{"formula": "trigonal InSiTe3", "sg": "P-31m", "case": "native In interstitial", "xc": "the study of a defect in HSE06 (with r2SCAN+rVV10's lattice and size correction)", "HSE06-calculated depth ΔE of the deepest defect level from the closer of Ec and Ev [eV]": 0.44}
{"formula": "Y15VSe16S16", "sg": "P1", "xc": "r2SCAN", "mean atomic volume [Å^3/atom]": 24.3}
{"formula": "monoclinic Sc2Ti3O9", "sg": "C2/m", "xc": "HSE06", "calculated VBM–CBM gap [eV]": 3.00}
{"formula": "Zn2PN3", "sg": "Cmc21", "xc": "evGW0 from r2SCAN", "evGW0 direct band gap [eV]": 5.55}
{"formula": "MgRh3", "sg": "Imm2", "xc": "PBEsol", "mean atomic volume [Å^3/atom]": 13.9}
{"formula": "orthorhombic Ti4AgN2", "sg": "Cmcm", "case": "elements: metals", "xc": "r2SCAN", "lowest antisite pair formation energy [eV]": 3.41}
{"formula": "ScSb3Te6", "sg": "R-3m", "xc": "DD-r2SCANH with spin-orbit coupling", "difference between the lowest direct and fundamental band gaps (E_dir − Eg) in DD-r2SCANH [eV]": 0.08}
{"formula": "tetragonal Cu4ZrTe4", "sg": "I-42m", "xc": "the study of doping limits (r2SCAN+rVV10, against HSE06's band edges)", "n-type doping limit below the conduction band minimum [eV]": 0.951, "p-type pinning energy relative to the VBM [eV]": 0.10}
{"formula": "monoclinic Zn12Mo11SeO48", "sg": "C2", "xc": "r2SCANh", "E_f [eV atom⁻¹]": -1.88}
{"formula": "monoclinic Y15ScMo16O48", "sg": "Cm", "xc": "r2SCAN+U", "mean atomic volume [Å^3/atom]": 12.3}
{"formula": "orthorhombic Mg2Pt5Ge", "sg": "Pbam", "case": "(2 0 1) surface", "xc": "BEEF-vdW, on RPBE's structures", "ΔE_ads of O* (DFT, BEEF-vdW) [eV]": 0.62, "CO adsorption energy (BEEF-vdW) [eV]": -1.48, "oxygen adsorption energy minus CO adsorption energy calculated with the BEEF-vdW functional [eV]": 2.10}
{"formula": "tetragonal Ca7SnMo8O32", "sg": "I-4", "xc": "r2SCANh", "density [g cm⁻³]": 4.45, "energy relative to the most stable decomposition products [meV/atom]": 23}
{"formula": "Y2ZrO5", "sg": "P21/c", "xc": "PBEsol ΔSCF, scaled to measurement", "estimated lowest 4f→5d absorption energy of Ce³⁺ [eV]": 2.91}
{"formula": "C14 ZrAl2", "case": "(10-13) surface", "xc": "r2SCAN", "surface energy γ [J m⁻²]": 1.83}
{"formula": "orthorhombic Ti6PdGaN2", "sg": "Amm2", "xc": "r2SCAN", "bulk modulus B0 [GPa]": 175}
{"formula": "orthorhombic Cd2SbI", "sg": "Pna2_1", "xc": "the study of doping limits (r2SCAN+rVV10, against HSE06's band edges)", "p-type pinning energy relative to the VBM [eV]": 0.36}
{"formula": "tetragonal CaCuZnGe2", "sg": "I-4m2", "case": "(1 0 3) surface", "xc": "r2SCAN", "surface energy γ [J m⁻²]": 0.83}
{"formula": "monoclinic HfVO4", "sg": "C2/m", "xc": "r2SCAN", "remark": "the magnetic order is undecided", "max. atomic moment [μ_B]": 0.72, "saturation magnetization [T]": 0.00, "energy of the lowest non-ferromagnetic order relative to the ferromagnetic state [meV per magnetic atom]": 0.0}
{"formula": "tetragonal Fe5Sn7", "sg": "I4mm", "xc": "r2SCAN", "elongation of the equilibrium crystal shape": 1, "flatness of the Wulff construction": 1.125, "largest {hkl} Wulff area fraction [%]": 47, "Wulff-averaged surface energy [J m⁻²]": 0.75, "formation energy at a particle size of 5 nm [eV atom⁻¹]": 0.272, "sphericity (Wulff construction)": 0.95}
{"formula": "orthorhombic AgCu2PS4", "sg": "Pmn2_1", "xc": "a search for surface states (r2SCAN)", "remark": "may differ on a face or cut of like energy", "semilocal-DFT surface bandgap [eV]": 1.54}
{"formula": "tetragonal CaAl2SiN4", "sg": "I-42m", "xc": "HSE06", "mean atomic volume [Å^3/atom]": 11.1}
{"formula": "hexagonal La9Al5S21", "sg": "P6_3", "case": "(10-10) surface", "xc": "r2SCAN", "surface energy γ [J m⁻²]": 0.73}
{"formula": "zinc-blende InP", "sg": "F-43m", "case": "Mg on the In site", "xc": "a hydrogen-like model (on r2SCAN+rVV10's band mass)", "remark": "a hydrogen-like estimate", "acceptor level above the VBM [eV]": 0.04, "min(ET − EV, EC − ET) for the deepest defect level [eV]": 0.04}
{"formula": "monoclinic In15VSe16S8", "sg": "Cm", "xc": "r2SCAN+rVV10", "shear modulus G [GPa]": 7, "Young's modulus (Y) [GPa]": 20}
{"formula": "hexagonal Er6MnBi2", "sg": "P-62m", "xc": "r2SCAN", "remark": "4f moments left out", "magnetic moment per atom [μB/atom]": 0.11}
{"formula": "orthorhombic In2SnO5", "sg": "Pnnm", "xc": "r2SCAN", "energy separation to the next conduction band at the CBM [eV]": 2.66, "minimum energy spacing between the highest and second-highest valence bands near the band edge [eV]": 0.00, "mh* along the lightest direction [m₀]": 0.71, "mh* along the heaviest direction [m₀]": 17.99, "absolute VBM offset between spin channels [eV]": 0.00, "energy separation to the next band at the valence band maximum [eV]": 0.00}
{"formula": "double perovskite Sr2AlTaO6", "xc": "r2SCAN", "density [g cm⁻³]": 6.74, "energy relative to the most stable decomposition products [meV/atom]": -55, "cohesive energy (E_coh) [eV atom⁻¹]": 6.59}
{"formula": "YNiSn", "sg": "Pnma", "xc": "r2SCAN", "density [g cm⁻³]": 7.28, "energy relative to the most stable decomposition products [meV/atom]": -40, "cohesive energy (E_coh) [eV atom⁻¹]": 4.72, "density of states at the Fermi level [per eV per atom]": 0.52}
{"formula": "trigonal Ga2SeS", "sg": "P-3m1", "case": "(0001) surface", "xc": "r2SCAN+D4", "surface energy γ [J m⁻²]": 0.12}
{"formula": "tetragonal Li2BaP2", "sg": "I4/mmm", "xc": "r2SCAN", "E_f [eV atom⁻¹]": -0.99}
{"formula": "CrB-type ZrAl", "sg": "Cmcm", "xc": "r2SCAN", "average vacancy-set energy [eV]": 2.48}
{"formula": "orthorhombic NbNiAs", "sg": "Pnma", "xc": "r2SCAN", "mean atomic volume [Å^3/atom]": 14.1}